Calculated properties

CdCl<sub>2</sub> (No. 166) by MS2 => volume 26.7 Å³ per atom [expt.: volume 24.94 Å³/atom (diffraction)]
scheelite SrWO<sub>4</sub> by r2SCAN+rVV10 => highest phonon at Γ with LO-TO splitting 935 cm⁻¹
B2 RuGa by LDA => net moment 0.00 μB per atom
CeCu2Si2 (#139) by PBE0 => net moment 0.21 μB per atom